DFT results

We ran r²SCAN+D4 on ε-Bi2O3 (Pccn) and found that its calculated electronic band gap is 2.7 eV. As measured, Bi2O3 (phase not stated) has a band gap of 2.8 eV (n-type electrode).
When Na2HgS2 (C2/m) is calculated with HSE, the calculated electronic band gap is 3.3 eV.
We ran r²SCAN on Ca4Ta2O9 (P3) and found that its calculated electronic band gap is 4.5 eV.
When Mg(BrO3)2 (Fdd2) is calculated with r²SCAN, the calculated electronic band gap is 4.5 eV.
We ran r²SCAN on Rh2CuBe3 (P-3m1) and found that its calculated electronic band gap is 0.0 eV.
When BaSr2Cu3P3 (P-62m) is calculated with HSE, the calculated electronic band gap is 0.1 eV.
When W2Fe5Al3 (R-3m) is calculated with r²SCAN, the calculated electronic band gap is 0.0 eV.
When Sr2TaO3N (Cmcm) is calculated with r²SCANh, the calculated electronic band gap is 2.0 eV.
We ran r²SCAN+rVV10 on GaReCl8 (Cmcm) and found that its calculated electronic band gap is 0.1 eV.
We ran r²SCAN+rVV10 on RbCu2IBr2 (Cmcm) and found that its calculated electronic band gap is 2.4 eV.
When Li2AlRhS4 (P-3m1) is calculated with HSE, the calculated electronic band gap is 2.4 eV.
When Sr(OH)2·H2O (Pmc21) is calculated with HSE, the calculated electronic band gap is 6.3 eV.
When NiMn(OH)6 (P1) is calculated with r²SCAN+U+rVV10, the calculated electronic band gap is 2.5 eV.
We ran HSE on PdSO4 (C2/c) and found that its calculated electronic band gap is 3.2 eV.
When Li2MgSiSe4 (I-4) is calculated with an optimally tuned hybrid with spin-orbit coupling, the calculated electronic band gap is 4.8 eV.
When Ag3NbS4 (P-43m) is calculated with HSE, the calculated electronic band gap is 2.6 eV.
When Si2O3Br2 (R3) is calculated with r²SCAN, the calculated electronic band gap is 5.2 eV.
We ran HSE on LiCu3SeS (P21) and found that its calculated electronic band gap is 1.2 eV.
When (As4S4)(SBr2) (P1) is calculated with r²SCAN+D4, the calculated electronic band gap is 1.8 eV.
When Pt2GaI5Cl2 (I41) is calculated with HSE, the calculated electronic band gap is 1.7 eV.
We ran r²SCAN+rVV10 on CrSCl (F-43m) and found that its calculated electronic band gap is 1.7 eV.
We ran HSE on PtSe2Br6 (P-1) and found that its calculated electronic band gap is 1.8 eV.
We ran r²SCAN on Ra3Bi2O7 (I4/mmm) and found that its calculated electronic band gap is 0.0 eV.
When Na4Zn2SnGe (Pmmn) is calculated with r²SCAN+rVV10, the calculated electronic band gap is 0.0 eV.
We ran r²SCAN on RbMg2PS (I4mm) and found that its calculated electronic band gap is 2.8 eV.
We ran HSE on PbFCl-type LaSeF and found that its calculated electronic band gap is 1.9 eV. Measurements on it find a band gap of 2.3 eV (powder, diffuse reflectance).
We ran HSE on BaSnS3 (Imma) and found that its calculated electronic band gap is 0.5 eV.
When K10Pd5Cl24 (P4mm) is calculated with HSEsol, the calculated electronic band gap is 1.7 eV.
When KTaF6 (Fm-3m) is calculated with DD-r²SCANH with spin-orbit coupling, the calculated electronic band gap is 13.8 eV.
When AgAlTe2 (P41212) is calculated with HSE, the calculated electronic band gap is 2.1 eV. Experiment gives AgAlTe2 (chalcopyrite, I-42d) a band gap of 2.2 eV.
When V2SBr4 (C2/c) is calculated with r²SCAN+U+rVV10, the calculated electronic band gap is 1.0 eV.
We ran an optimally tuned hybrid with spin-orbit coupling on CsYW2O8 (P4/nnc) and found that its calculated electronic band gap is 7.0 eV.